formula & space group & case & functional & remark & result & measured \\
\hline
bare TiN(100) & - & Cl atom (bonded to Al, and to Ti of the surface; one of 3 alike) of intact adsorbed AlCl3, coverage 0.86 per nm² & RPBE ΔSCF on r2SCAN+rVV10 geometries & not checked against measurements & ΔBE(Cl 2p3/2) vs. Cl bonded to Al in AlCl3(g) (adsorbate-free surface work function Φ added) -3.43 eV & - \\
amorphous form of InGaZnO4 & - & 12 O atoms (those within 4 Å of the defect) at an O vacancy (charge 0; the missing O was bonded to 1 In, 1 Ga and 1 Zn; nearest metals Ga at 1.7 Å, Zn at 1.8 Å, In at 2.4 Å, Zn at 3.2 Å and In at 3.4 Å) & r²SCAN & not checked against measurements; a learned potential made the glass & initial-state ⟨E_B(defect) − E_B(no defect)⟩ for the O 1s level of the same atoms 0.06 eV & - \\
beta-Si3N4 & #176 & Pt(i), charge -1, spin 1/2, about C3h symmetry, nucleus: Si with 4 N at 1.73 to 1.74 Å, 6.06 Å from the atom with the most spin, mean of 6 alike & PBEsol on HSE06 geometries & this charge is never the stable one & Voronoi spin population of the atom 0.001 electrons & - \\
unpassivated Si(100) reconstructed into asymmetric dimers with p(2×2) periodicity & - & band of the Si-Cl stretch of Cl bonded to Si (mixed with the motion of the slab's own bonds; one mode per cell) at the reacting site after the step SiMe3Cl → SiMe3* + Cl*, slab model with a cell area of 1.2 nm² & GGA-PBEsol & not checked against measurements; the product may have lower forms; rough, from few k-points & in-plane IR intensity per cell (x + y) 23 km/mol & - \\
RuO3 adsorbed on Ru(0001) with an I precoverage of 5.9 nm⁻² & - & periodic surface cell of 1.02 square nanometres & rev-vdW-DF2 & - & nearest-neighbor distance from adsorbate Ru to surface Ru 2.60 angstrom; shortest O–Ru bond length between adsorbate and surface 1.98 angstrom; longest intra-adsorbate Ru-O bond length 1.82 angstrom & - \\
gas-phase dissociation pyridazine → C4H3N2 (SMILES [c]1ccnnc1) + H & - & - & PBE0-D3(BJ)//ωB97X-D3(BJ) & not checked against measurements & bond dissociation energy (BDE) at 0 K 4.60 eV & - \\
SiH(NMe2)3 adsorbed on hydroxylated anatase TiO2(001), with 4.7 terminal OH per nm² & - & intact molecule, surface coverage 0.78 nm^-2 & ωB97M-V//r2SCAN+rVV10 & not checked against measurements; the real surface's reconstruction is left out; at best metastable, as a reacted form is lower in r2SCAN+rVV10 & adsorption energy, negative when adsorption is favourable -1.09 eV & - \\
rutile TiO2 with 2 Ti replaced by Sc and 1 oxygen vacancy in a supercell of 8 formula units & - & lowest arrangement found, (110) film clamped to the lattice of IrO2, space group Imm2 & r2SCAN+rVV10 & not checked against measurements; for one orientation of the dopants & effective co-ordination number of scandium 6; maximum Sc displacement from the ideal position 0.08 angstrom; maximum O displacement from the ideal position 0.16 angstrom & - \\
Mo(110) surface with a 1/2 ML (2×1) oxygen overlayer in threefold sites & - & C atom (bonded to H, O and 2 C) of intact adsorbed AlMe2(OiPr), coverage 0.89 × 10¹⁴ cm⁻² & r2SCAN ΔSCF on r2SCAN+rVV10 geometries & not checked against measurements; at best metastable, as a reacted form is lower & core-level C 1s binding-energy shift (relative to C bonded to H, O and 2 C in gaseous AlMe2(OiPr), after adding the adsorbate-free surface's work function) -0.69 eV; initial-state part of the C 1s shift (relative to C bonded to H, O and 2 C in gaseous AlMe2(OiPr), after adding the adsorbate-free surface's work function) 1.39 eV; final-state (screening) part of the C 1s shift (relative to C bonded to H, O and 2 C in gaseous AlMe2(OiPr), after adding the adsorbate-free surface's work function) -2.08 eV & - \\
clean Cu(111) surface & - & reaction Hf(NMe2)4 → C8H23HfN4* + H* (by C-H scission; Hf(NMe2)4 = tetrakis(dimethylamido)hafnium) at a full inhibitor layer of benzotriazole (bound by benzotriazole → C6H4N3* + ½ H2; 4.7 per nm²), A = 1.48 nm², P = 10 Pa & transition-state theory on r2SCAN+rVV10 & not checked against measurements; a surface atom is drawn up, over an unknown barrier; from a constrained structure, not a true saddle; with estimated vibrations & log10(A / s⁻¹) for the reaction from the adsorbed state at 250 °C 9.9; log10 of the forward rate constant from the adsorbed state (s⁻¹) at 250 °C -27.6 & - \\
bimolecular gas-phase exchange Rh(CH2CHCH2)3 + BH3 → RhH(CH2CHCH2)2 + BH2CH2CHCH2 & - & - & ωB97X-D3(BJ) & - & newly formed Rh–H bond distance in product 1 1.52 angstrom; MBO of the newly formed Rh–H bond in product 1 0.86; Hirshfeld charge of Rh in the first product 0.29 e; length of the newly formed B–C bond in the second product 1.57 angstrom; MBO(B–C) for the new bond in the second product 1.07; net charge on B in the second product from Hirshfeld population analysis 0.10 e & - \\
a-SiO2 with a surface OH coverage of 4.1 per nm² & - & reaction O-H* + RuO4 → O-RuO3(OH)* at a full inhibitor layer of HCOOH (bound by HCOOH + OH* → CHO2* + H2O; 4.1 per nm²), less one molecule per cell,, A = 1.45 nm², P = 10 Pa & transition-state theory on rev-vdW-DF2//r2SCAN+rVV10 & not checked against measurements; one patch of a glass that a learned potential made; the slab has a lower form; with estimated vibrations & log10 of the forward rate constant from the adsorbed state (s⁻¹) at 250 °C -3.1 & - \\
AlN (wurtzite), Mg content 25% and Ta content 12.5% of cation sites & - & -2% biaxially strained (0001) film, disorder represented by a single Al30Mg12Ta6N48 SQS, concerted polarization flip through the flat-layered hexagonal structure & DFT-LDA & not checked against measurements & polarization switching barrier 339.4 meV per formula unit; energy of the switched state relative to the initial state, with the dopant sites unchanged -0.8 meV per formula unit; spontaneous polarisation along c, taken as half the switched charge 133.9 μC cm⁻² & - \\
hexagonal MoSi2(10-11) slab with a layer of P adatoms on its Si-terminated surface & - & periodic surface cell of 1.07 square nanometres & r2SCAN+rVV10//rev-vdW-DF2 & not checked against measurements; the surface itself rearranges & mean formation energy per adsorbate at 7.5 per nm², against PH3(g) and H2(g) -0.83 eV; mean formation energy per adsorbate at 9.4 per nm², against PH3(g) and H2(g) -0.72 eV; mean formation energy per adsorbate at 11.2 per nm², against PH3(g) and H2(g) -0.62 eV; mean formation energy per adsorbate at 13.1 per nm², against PH3(g) and H2(g) -0.49 eV; mean formation energy per adsorbate at 15.0 per nm², against PH3(g) and H2(g) -0.37 eV & - \\
gas-phase fragmentation of AlH3⁺ to H⁺ and neutral AlH2 & - & - & ωB97M-V//ωB97X-D3(BJ) & not checked against measurements & energy change on dissociation at 0 K 6.72 eV & - \\
BH2F/W(110) & - & - & r2SCAN+rVV10//rev-vdW-DF2 & the same calculation in rev-vdW-DF2 missed its lab check on binding energies & free energy of adsorption with harmonic vibrational contributions at 200 °C and 10 Pa -1.32 eV; free energy of adsorption with harmonic vibrational contributions at 300 °C and 10 Pa -1.06 eV; free energy of adsorption with harmonic vibrational contributions at 400 °C and 10 Pa -0.81 eV & - \\
ordered Hf0.5Zr0.5O2 & #2 & Cu(Zr), ordered phase of the alloy & r2SCAN with HSE06 band edges & less sure for a partly filled d or f shell; the host's gap may be too narrow; this method missed its lab check & (2-/3-) triple acceptor level above the valence band 4.05 eV; (2-/3-) triple acceptor level below the conduction band 1.33 eV & - \\
InN & #186 & Zr substituting for In at the I1 intrinsic stacking fault on (0001), q = +1 & r²SCAN & - & Bader charge on Zr at the site closest to the fault plane 2.31 e; shortest interatomic distance from Zr at the site adjacent to the fault plane (closest site) 2.088 angstrom; zirconium Bader net charge away from the fault (bulk-like site) 2.31 e; distance between Zr and its closest neighboring atom, far from the fault 2.084 angstrom & - \\
the third transition state in the aqueous cleavage of the Si-O bond of Si(OH)2F-OSiH3 (a cluster model of SiO2) by NH3 & - & 3 further explicit waters, etchant at 1 mol/L, associative path; at this point: 3 H transfers & ωB97M-V/SMD//B3LYP-D4 & - & Si–O(leaving group) Wiberg bond index 0.50; intrinsic atomic orbital (IAO) charge on the Si center 1.84 e; IAO atomic charge on the departing O atom -0.97 e & - \\
elementary step CCHCH2CC* + * → CCH2CHC* + C* on Ir(111) & - & - & optB88-vdW//rev-vdW-DF2 & not checked against measurements & Δ_rE for separately adsorbed species -0.25 eV & - \\
a-HfO2 with a surface OH coverage of 6.7 per nm² & - & reaction C3H7Cl2OSi* + H* → C3H8Cl2OSi at a full inhibitor layer of trichloro(propyl)silane (bound by Si(nPr)Cl3 + H* → SiC3H7Cl2* + HCl; 2.5 per nm²), 1.19 nm² periodic slab model & transition-state theory on HSE06-D3(BJ)//r2SCAN+rVV10 & r2SCAN+rVV10 missed its lab check on layers' densities and losses; one patch of a glass that a learned potential made; the loss may only thin the layer & log10 of the net turnover frequency in s⁻¹ at 150 °C, neglecting competing reactions -11.9; log10 of the net turnover frequency in s⁻¹ at 250 °C, neglecting competing reactions -6.0; log10 of the net turnover frequency in s⁻¹ at 350 °C, neglecting competing reactions -2.0; log10 of the net turnover frequency in s⁻¹ at 450 °C, neglecting competing reactions 0.8 & - \\
the fifth transition state in the aqueous cleavage of the Si-N bond of Si(NHSiH3)3-NH2 (a cluster model of silicon nitride) by HF with H3PO4 & - & 3 further explicit waters, etchant at 1 mol/L, its parts already together, associative path; at this point: H transfer & B3LYP-D4/C-PCM & - & Si–N_LG distance (LG: leaving group) 1.986 angstrom; magnitude of the imaginary vibrational frequency 707 1/cm & - \\
hydroxylated bixbyite In2O3(111) surface with 3.4 bridging OH groups per nm² & - & N atom (in C6H6N; bonded to H and C, and to In of the surface) of the adsorbed product of the step OH* + aniline → NHPh* + H2O, coverage 0.56 × 10¹⁴ cm⁻² & HSE06 ΔSCF on r2SCAN+rVV10 geometries & the product may have lower forms & binding energy E_b of the nitrogen 1s level with respect to the vacuum level of the surface without adsorbates (calibrated to one measured line) 401.86 eV & - \\
amorphous phase of In-Ga-Zn-O with 1:3:2 cation stoichiometry & - & Ga atom (neighbours O at 1.85, 1.87, 1.92, 2.01 and 2.07 Å; nearest metal Ga at 2.80 Å; 5.24 Å from the defect) at an O vacancy (charge +1; the missing O was bonded to 2 In, 1 Ga and 1 Zn; nearest metals In at 2.0 Å, In at 2.0 Å, Ga at 2.2 Å, Zn at 2.5 Å and Zn at 3.6 Å) & LAK on r2SCAN geometries & a learned potential made the glass; this form is never the stable one in HSE06 & site-projected s spin magnetisation (PAW sphere) 0.002 electrons; atomic p spin population (PAW sphere) 0.002 electrons; d spin density integrated over the atom's PAW sphere 0.001 electrons & - \\
process TaHF2(g) + e⁻ → TaHF(g) + F⁺(g) + 2e⁻ & - & - & PBE0-D3(BJ)//ωB97X-D3(BJ) & not checked against measurements; a ground state's spin is unsure & reaction threshold energy from thermochemistry at 0 K 24.22 eV & - \\
gaseous IrF5 & - & name: iridium pentafluoride & CCSD(T)//ωB97X-D3(BJ) & not checked against measurements; a large triples correction; includes a large, rough spin-orbit shift & IE_v 12.36 eV & - \\
CH3CH(CH2)CH3 adsorbed on Al-terminated θ-CuAl2(001) & - & - & rev-vdW-DF2 & - & shortest C–Al bond length between adsorbate and surface 2.02 angstrom; length of the longest C-C bond within the adsorbed species 1.54 angstrom & - \\
gas-phase dissociative ionization e⁻ + GeH2Et → GeH2⁺ (as loosely held pieces) + C2H5 + 2 e⁻ & - & - & ωB97M-V//ωB97X-D3(BJ) & not checked against measurements & reaction threshold energy from thermochemistry at 0 K 10.67 eV & - \\
Si0.5Ge0.5(100)-(2×1), with one Cl on each dimer atom & - & surface Si atom (bonded to Cl, 2 Si and Ge; 2.1 Å below the surface's top heavy atom) & r2SCAN+rVV10 & one random arrangement of the alloy & Si-Cl bond distance 2.05 angstrom; shortest Si–Si bond 2.35 angstrom; longest Si–Si bond 2.36 angstrom; Si-Ge bond distance 2.47 angstrom & - \\
MoSi2-type Ni2Ta & - & - & r²SCAN & the lattice has imaginary phonons at 295 K in one or more functionals & cell length a 3.145 angstrom; unit-cell edge length c 7.827 angstrom & a = 3.154, c = 7.905 Å (diffraction) \\
adsorbed HCO on the Si-terminated (011) facet of IrSi (axes chosen so that b < a < c) & - & - & optB88-vdW//rev-vdW-DF2 & the same calculation in rev-vdW-DF2 missed its lab check & formation energy relative to CH4(g), H2O(g) and H2(g) 0.97 eV & - \\
amorphous phase of In-Ga-Zn-O with 4:1:1 cation stoichiometry & - & In atom (bonded to 5 O and 1 H; to 6 O without the defect; 1.97 Å from the defect) at an O vacancy holding one H (charge -1; as H on metal; the missing O was bonded to 4 In; nearest metals Ga at 1.7 Å, In at 1.7 Å, In at 1.8 Å, In at 3.2 Å and Zn at 3.6 Å) & LAK on r2SCAN geometries & such values missed their lab check, which had only other elements; a learned potential made the glass; it may ionize in a larger cell; metals trap two of the electrons, and in HSE06 such forms are almost never as stable as charge +1 & C_Q (e²qQ/h) of ¹¹⁵In -185 MHz & - \\